Computed values

r²SCAN predicts that NbAl [P6_3/mmc] has a volume of 17.3 Å³/atom.

PBEsol predicts that Cs2RbAlF6 [Fm-3m] has a volume of 18.2 Å³/atom.

LDA predicts that Sc2InYN4 [R-3m] has a volume of 12.0 Å³/atom.

PET-OMAD-S (machine-learned potential) predicts that KInCl3 [R3] (+0.5% biaxial strain in the (0001) plane) has a volume of 30.8 Å³/atom.

r²SCAN gives Pd2Au [C2/c] a volume of 15.8 Å³/atom.

r²SCAN predicts that Ba2SeTe [R-3m] has a volume of 40.2 Å³/atom.

r²SCAN gives ScFe2In [Fm-3m] (remark: doubtful) a volume of 16.4 Å³/atom.

r²SCAN gives CaIr2As2 [I4/mmm] a volume of 19.1 Å³/atom.

PBEsol predicts that Ta3V2CN4 [P3m1] has a volume of 9.9 Å³/atom.

r²SCAN predicts that MgCd7C4 [P-43m] has a volume of 16.0 Å³/atom.

PET-OMat-S+D3(BJ) (machine-learned potential) gives InVO4 [Cmcm] (+1.6% uniaxial strain along [100]) a volume of 14.0 Å³/atom. Experiment gives unstrained InVO4 (Cmcm) a volume of 13.53 Å³/atom (diffraction).

r²SCAN predicts that RbLaAu2Br6 [R3] has a volume of 33.0 Å³/atom.